Within HSE06@PBE, an ultrathin sheet of In4AlGaS6 (in the In4AlGaSe6 lattice) is found to have a calculated smallest direct gap of 2.309 eV.
Within optB88-vdW, an ultrathin sheet of vanadium diselenide (uniaxially strained by -0.5% along a shortest lattice vector) (remark: not the ground state) is found to have a work function of 5.21 eV.
Within optB86b-vdW, monoclinic BST50 (Cm) (+1.5% [100]/[010] shear strain) is found to have an electron effective mass of 0.67 electron masses.
Within GW (G₀W₀@PBE), diamond (carbon) (ε_biax = +3% in the (110) plane, all other strains zero) is found to have a calculated band gap of 5.17 eV. In experiments on unstrained C (diamond, Fd-3m), the band gap is 5.47 eV (300 K).
Within PET-OMat-S (machine-learned potential), CdMnZnS3 (Imm2) (remark: not the ground state) is found to have a formation energy of -0.67 eV per atom.
Within GLLB-SC, erniggliite (Tl2As2SnS6) (biaxial ε∥ = -2.4%, (0001) plane) is found to have an electron effective mass of 0.42 electron masses.
tetragonal Li2BiSbO6 (P4/m) was studied in r²SCAN, where its density equals 6.131 g/cm³, its mean distance to the nearest neighbour equals 2.063 Å, its lattice constant a equals 5.460 Å, its lattice constant c equals 4.003 Å and its mean distance from the Sb site to its 6 nearest neighbours equals 1.981 Å.
monoclinic ordered Si0.5Ge0.5O2 (P2_1) (biaxial ε∥ = -3%, (001) plane) was studied in GGA-PBE, where its calculated band gap equals 4.33 eV.
Within GGA-PBEsol, GaVC2 (Cm) is found to have a formation energy of 0.41 eV per atom.
rhombohedral Zr5C2N3 (R-3m) was studied in GGA-PBEsol, where its volume equals 12.2 Å³ per atom.
monoclinic ordered GeS0.25Se0.75 (Pm) (biaxial ε∥ = -0.8%, (001) plane) was studied in DFT-LDA (remark: doubtful), where its hole mass (harmonic mean over directions) equals 0.519 m_e.
Within DFT-LDA, Ga5P3As2 (I-4m2) is found to have a volume of 20.7 Å³ per atom.
rhombohedral ordered Cd0.75Mg0.25 (R-3m) was studied in LAK, where its calculated band gap equals 0.00 eV. Experiment gives Cd0.75Mg0.25 (DO_19, P63/mmc) a band gap of 0 eV (a metal, no gap).
Within GGA-PBEsol, WMo7Ir5Pt3 (Pm) (+1% uniaxial strain along [001]) is found to have a calculated band gap of 0.00 eV.
beta-gallium(II) sulfide (P6_3/mmc) (biaxial ε∥ = +3%, (0001) plane) was studied in GW (G₀W₀@PBE), where its calculated band gap equals 1.97 eV. As measured, unstrained GaS (beta polytype, hexagonal, P63/mmc) has a band gap of 2.59 eV (77 K).
Within r²SCAN, C15 ZrCo2 (Fd-3m) is found to have a formation energy of -0.16 eV per atom. Experimentally, it has a formation enthalpy of -107 kJ/mol (298 K, direct synthesis calorimetry).